zinc blende gallium(III) antimonide in F-43m
functional: PBE+D4
computed electronic band gap: 0.0 eV
observed: band gap 0.8 eV (80 K, optical absorption edge)

Li2AuAlAs2 in R3m, (11-20) surface, 8.5 Å film
functional: r2SCAN+D3(BJ)
computed electronic band gap: 0.8 eV

LiGaS₂ (lithium gallium disulfide) in C2
functional: HSE06 hybrid DFT
computed electronic band gap: 2.5 eV
observed: LiGaS2 (Pna21): band gap 4.15 eV

zinc blende Si₀.₅Ge₀.₅ in F-43m
functional: HSE06@PBE
computed electronic band gap: 1.1 eV
observed: Si0.5Ge0.5 (alloy, amorphous): optical gap 1.45 eV (film, hydrogenated a-Si,Ge:H, about 50 at.% Ge, glow discharge, Tauc plot)

hexagonal WSi2 in P6422
functional: DFT-LDA
computed electronic band gap: 0.0 eV
observed: WSi2 (hexagonal, P6222): band gap 0.4 eV (film, thermal gap from intrinsic region above 800 K, metastable phase, sheet resistivity vs temperature)

ordered Ge₀.₂₅Si₀.₇₅ in P3m1, (11-20) facet, slab thickness 7.7 Å, H-passivated
functional: r2SCAN meta-GGA
computed electronic band gap: 1.9 eV

zincite (zinc monoxide), (10-10) facet, 11.2 Å thick
functional: DFT-LDA
computed electronic band gap: 0.9 eV
observed: bulk ZnO (wurtzite, P63mc): band gap 3.35 eV (300 K, direct)

wurtzite aluminium nitride
functional: HSE06@PBE
computed electronic band gap: 5.5 eV
observed: band gap 6.2 eV (wurtzite, 300 K, direct)

HfGeO₄ (hafnium germanate) in Cmmm, (100) facet, 12.9 Å thick
functional: DFT (PBEsol)
computed electronic band gap: 1.2 eV

PbSiC₂ in R3m, (11-20) facet, 6.8 Å thick
functional: HSE06@PBE
remark: doubtful: the step to a band edge, which was taken from another method's bands, may not hold here
computed electronic band gap: 0.3 eV

Fe7WNi2 in Amm2
functional: DFT (PBEsol)
computed electronic band gap: 0.0 eV

CaMg₂Bi₂ in P-3m1
functional: DFT (PBE)
computed electronic band gap: 0.4 eV

La₂ScAlO₆ in R-3
functional: HSE06 hybrid DFT
computed electronic band gap: 6.2 eV

LiFeP in P4/nmm, (100) facet, 3.7 Å thick
functional: WC
remark: doubtful
computed electronic band gap: 0.0 eV

Cd₂Zn₃S₃Se₂ in R3m
functional: DFT-LDA
computed electronic band gap: 1.0 eV

Bi₂Te₃ (dibismuth tritelluride) in R-3m
functional: DFT-LDA
computed electronic band gap: 0.2 eV
observed: band gap 0.13 eV (tetradymite-type, 300 K)

Bi₂In₂As₃Br₃ in Cm, two-dimensional structure, 1 layer thick
functional: r2SCAN+D4
computed electronic band gap: 0.7 eV

CaGaGeH in P3m1, (11-20) facet, 6.2 Å thick
functional: PBE0@PBE
computed electronic band gap: 1.4 eV

CaMgH₄ in P2₁/m, (100) facet, 11.5 Å thick
functional: DFT (PBE)
computed electronic band gap: 2.6 eV

CoNiAl₂ in P4/mmm, (110) facet, 10.2 Å thick
functional: DFT-LDA
computed electronic band gap: 0.0 eV

Ta₂NbGe₆ in C222, (001) facet, 13.6 Å thick
functional: r2SCAN+SOC
computed electronic band gap: 0.0 eV

Pt2NiCd in C2/m, (010) surface, 8.3 Å film
functional: r2SCAN meta-GGA
computed electronic band gap: 0.0 eV

ST12 germanium, (001) facet, slab thickness 8.8 Å, H-passivated
functional: r2SCAN meta-GGA
computed electronic band gap: 1.7 eV

Li2O in Fm-3m, (111) surface, 10.6 Å film
functional: DFT (PBEsol)
computed electronic band gap: 3.1 eV
observed: bulk Li2O (Fm-3m): band gap 8.0 eV